First-principles data

ordered Zr$_{0.25}$Ti$_{0.75}$Si [Pm, No. 6]; DFT-PBE; cell length a 5.099 Å; unit-cell edge length b 3.687 Å; unit cell dimension c 6.675 Å; crystallographic density D$_{x}$ 4.594 g cm⁻³; average nearest-neighbor distance ⟨d$_{NN}$⟩ 2.518 Å; lattice angle β of the conventional cell 90.61 °
Hf$_{4}$TiCN$_{4}$ [R3m, No. 160], (0001) biaxial strain, ε = -3%; DFT-PBE; DOS near E$_{F}$ (about ±0.2 eV) 0.288 states/eV per atom
SnS$_{2}$ (tin(IV) sulfide), nanosheet; revPBE+D3(BJ); directionally averaged hole effective mass (harmonic mean) 0.863 m0
Nb5C6 [P63/mcm]; PET-OMat-S (machine-learned potential); bulk modulus K 236 GPa
ordered W$_{0.5}$Mo$_{0.5}$Se$_{2}$ [P2$_{1}$/m, No. 11], uniaxial strain ε = +1.2% along [100]; PBE+D3(BJ); largest Mo–ligand distance in the first coordination shell 2.814 Å; mean strain normal to the load axis -0.322 %
Au9InSn2 [P2], +3.6% biaxial strain in the (001) plane; DFT-PBEsol; V/N 18.6 Å3/atom
layered lithium niobite, +1% (0001) biaxial strain, out-of-plane dimension fixed; HSE06@PBE; theoretical direct gap E$_{g}$,dir 2.303 eV
Sr$_{2}$TiSnO$_{6}$ [Fm$\bar{3}$m, No. 225]; MACE-MPA-0 (machine-learned potential); V/N 13.0 Å3/atom
VNbO$_{4}$ [P$\bar{4}$m2, No. 115], at 6 GPa; DFT-PBE; theoretical energy band gap 0.00 eV
ordered Ge$_{0.5}$Si$_{2}$Sn$_{0.5}$C$_{2}$ [R3m, No. 160], (0001) biaxial strain, ε = +0.8%; SevenNet-0 (machine-learned potential); V/N 13.5 Å3/atom
wurtzite BAs [P63mc]; GFN1-xTB (tight binding); theoretical energy band gap 2.00 eV; vs measured: BAs (zincblende, F-43m): band gap = 1.83 eV (single crystal, UV-Vis transmission)
Ni$_{2}$GaSb [Pmn2$_{1}$, No. 31], (001) biaxial strain, ε = +2.4%; DFT-PBE; V/N 15.9 Å3/atom
CdZnO2 [P3m1], +1% biaxial strain in the (0001) plane; MACE-MPA-0 (machine-learned potential); E$_{strained}$ − E$_{unstrained}$ 1.283 meV per atom; mean biaxial stress (tension positive) 1.396 GPa
Bi$_{2}$AlFeO$_{6}$ [R3, No. 146]; DFT-PBE; formation enthalpy -1.63 eV/atom
L12 Ni$_{3}$Mn; AM05; DOS near E$_{F}$ (about ±0.2 eV) 1.183 states/eV per atom; near-E$_{F}$ spin polarization 12.60 %; modulus of rigidity (Hill average) 107.7 GPa; VRH-averaged elastic modulus E 274.2 GPa; second-order elastic constant C$_{11}$ 287.8 GPa; second-order elastic constant C$_{12}$ 158.1 GPa
alpha′-Ag$_{3}$In; DFT-PBEsol; cell length a 4.140 Å; crystallographic density D$_{x}$ 10.26 g cm⁻³; average nearest-neighbor distance ⟨d$_{NN}$⟩ 2.927 Å; vs measured: a = 4.144 Å (diffraction)